Simulation summary

DFT (PBEsol) gives lithium scandium tin oxide (LiScSn$_2$O$_6$) in R3, #146 a calculated smallest direct gap of 2.795 eV.

DFT (PBEsol) predicts that AgTeO in P1, #1 has a calculated smallest direct gap of 1.278 eV.

DD-PBE0 predicts that ordered MgS$_{0.6}$Se$_{0.4}$ in Cm, #8 ((001) biaxial strain, ε = +1.2%) has a calculated smallest direct gap of 4.552 eV.

HSE06 hybrid DFT predicts that Bi$_2$Sb$_4$O$_8$Te in P$\bar{1}$, #2 has a calculated smallest direct gap of 2.415 eV.

GAM predicts that scandium zinc aluminum oxide (ScZn$_3$AlO$_6$) in R3m, #160 has a calculated smallest direct gap of 2.631 eV.

LAK predicts that 27R-SiC has a calculated smallest direct gap of 4.096 eV. When SiC (3C, F-43m) is measured, the smallest direct gap is 5.8 eV (X5v-X1c critical point transition, assigned with band calculation, reflectivity).

SCAN+rVV10 predicts that magnesium selenide (MgSe) in R3m, #160 (+3% strain applied along the [1$\bar{1}$00] axis) has a calculated smallest direct gap of 3.206 eV. Experiment gives unstrained MgSe (zinc blende, F-43m) a band gap of 4.05 eV (300 K).

DFT-LDA predicts that ordered Sc$_{0.25}$In$_{0.5}$Al$_{0.25}$N in Cmmm, #65 (6 GPa) has a calculated smallest direct gap of 1.187 eV.

HSE06 hybrid DFT predicts that ordered ZnS$_{0.25}$Se$_{0.75}$ in Cm, #8 ((001) biaxial strain, ε = -0.5%) has a calculated smallest direct gap of 2.572 eV.

optPBE-vdW predicts that lead titanium oxide (PbTi$_2$O$_5$) in C2, #5 has a calculated smallest direct gap of 2.586 eV.

r2SCAN meta-GGA predicts that wolframite-type ScNbO4 in P2/c (+2% uniaxial strain along [001]) has a calculated smallest direct gap of 3.956 eV. As measured, unstrained ScNbO4 (monoclinic wolframite-type, P2/c) has a band gap of 4.8 eV (powder, UV-vis diffuse reflectance).

HSE06 hybrid DFT predicts that GeO$_2$ in Ama2, #40 has a calculated smallest direct gap of 5.774 eV. Experiment gives GeO2 (rutile, P42/mnm) a band gap of 4.6 eV (single crystal, spectroscopic ellipsometry).